compound  symmetry  case  method  calculated minimum direct band gap [eV]  lab value
RhK3ClF5  Cm  -  mTASK  2.939  -
K6AsBi  P-6m2  +1% biaxial strain in the (10-10) plane, other dimensions held  SCAN+rVV10  0.373  -
Al3Sr3Si2SbO14  P321  -0.75% biaxial strain in the (0001) plane  r2SCAN  4.976  -
ZnPbTe2  R3m  -  HSE06+D3  1.252  -
moganite (silica)  -  -0.8% biaxial strain in the (010) plane  PBEsol  5.904  unstrained SiO2 (P42/mnm): optical gap 8.75 eV (single crystal, 290 K, optical absorption threshold)
bismuth selenide  P31c  -1% biaxial strain in the (10-10) plane  HSE06  1.234  unstrained Bi2Se3 (tetradymite, R-3m): band gap 0.27 eV (298 K)
Al2Ga5Sb7  I-4m2  -2.4% uniaxial strain along [001]  r2SCAN  0.633  -
AuSbS2  Pnma  at 3 GPa  r2SCAN  1.031  -